MoCuCo (space group P21/m), on the lattice of MoIrCo by r²SCAN → calculated band gap Eg 0.00 eV
BaCrO4 (space group I41/a), at 10 GPa by mBJ → calculated band gap Eg 3.29 eV [lab value: BaCrO4 (Pnma) at ambient pressure: band gap = 2.6 eV]
Hf4IrRhCo2 (space group Amm2) by r²SCAN → calculated band gap Eg 0.00 eV
trigonal CdZn2Te3 (space group P3m1, no. 156) by B1WC → calculated band gap Eg 1.77 eV
trigonal TiNi2Si6 (space group P-3m1, no. 164), under biaxial strain of -3% in the (0001) plane by r2SCAN+rVV10 → calculated band gap Eg 0.00 eV
trigonal AlB2P2Sb (space group P3m1, no. 156) by vdW-DF3-opt1 → calculated band gap Eg 0.37 eV
Cd3Be3SSe5 (space group Cm) by GW (G₀W₀@r2SCAN) → calculated band gap Eg 2.72 eV
monoclinic PtTaCl6 (space group C2/m, no. 12) by LDA → calculated band gap Eg 0.00 eV
trigonal InAlWO6 (space group P-31c, no. 163), (11-20)-plane biaxial strain: +2.4%, cell clamped out of plane by HSE06 → calculated band gap Eg 3.84 eV
tetragonal Ni6AgAu (space group P4/mmm, no. 123), spin-unpolarized by optB86b-vdW → calculated band gap Eg 0.00 eV
SnGe3Se3Te (space group Pm) by LDA → calculated band gap Eg 0.49 eV
Mo3Co4Sn2 (space group P-3m1), +1.12% shear strain between [1-100] and [0001] by r2SCAN+rVV10 → calculated band gap Eg 0.00 eV
rhombohedral In4Al2P3Sb2As (space group R3, no. 146), under biaxial strain of -0.75% in the (10-10) plane by PBEsol → calculated band gap Eg 0.00 eV
rhombohedral Ru3Ir2Co2 (space group R-3m, no. 166) by BEEF-vdW → calculated band gap Eg 0.00 eV
Sr2MgPd4Sb3 (space group P-4m2), +3.6% biaxial strain in the (100) plane by LDA → calculated band gap Eg 0.00 eV
monoclinic La3AgO6 (space group P2/m, no. 10) by PBEsol0 → calculated band gap Eg 3.14 eV
Cd2Ga2Sn3 (space group P-1), P-1 order with 50% unlike pairs by HSE06 → calculated band gap Eg 0.00 eV
PdPt3Se8 (space group R-3), +2.4% biaxial strain in the (0001) plane by HSE06 → calculated band gap Eg 0.00 eV
γ-GaSe (space group R3m, no. 160), ε_[1-100] = +0.8%, uniaxial by HSE06+D3 → calculated band gap Eg 1.83 eV [lab value: unstrained GaSe (R3m): band gap = 2.0 eV]
orthorhombic TlVF8 (space group Amm2, no. 38), cell parameters taken from TlNbF8 by DSH → calculated band gap Eg 5.48 eV
tetragonal Fr2NaLiSe2 (space group P-4m2, no. 115), ε_[100] = -1.5%, uniaxial by sX-LDA → calculated band gap Eg 2.18 eV
trigonal Au3In2 (space group P-3m1, no. 164), (10-10)-plane biaxial strain: +1.6%, cell clamped out of plane by HSE06 → calculated band gap Eg 0.00 eV
SbTeSe4 (space group C2/c), +0.75% biaxial strain in the (001) plane by rev-vdW-DF2 → calculated band gap Eg 0.00 eV
trigonal Ir2Ni (space group P-3m1, no. 164), (11-20)-plane biaxial strain: +1.5%, cell clamped out of plane by N12 → calculated band gap Eg 0.00 eV
monoclinic NbSn2S6 (space group C2/m, no. 12), ε_[001] = +3%, uniaxial by SOGGA → calculated band gap Eg 0.00 eV
tetragonal ZrCuGe (space group I4/mmm, no. 139) by HSE06 → calculated band gap Eg 0.00 eV
monoclinic CoNi2Se4 (space group C2/m, no. 12), (010)-plane biaxial strain: +1%, cell clamped out of plane by vdW-DF-cx → calculated band gap Eg 0.00 eV
rhombohedral Sc3Ga3WO12 (space group R3, no. 146) by HSE06 → calculated band gap Eg 4.91 eV
trigonal InGa3Al4N8 (space group P3m1, no. 156), under 12 GPa pressure by PBEsol → calculated band gap Eg 1.44 eV
orthorhombic Fe3PtPdNi7 (space group Pmmm, no. 47), +5.4% shear deformation between [010] and [001] by r²SCAN → calculated band gap Eg 0.00 eV
Cd5PbS3Se3 (space group P3m1) by r2SCAN+D3(BJ) → calculated band gap Eg 1.37 eV
hexagonal Zr6CrSb2 (space group P-62m, no. 189), ε_[1-100] = -1%, uniaxial by r²SCAN → calculated band gap Eg 0.00 eV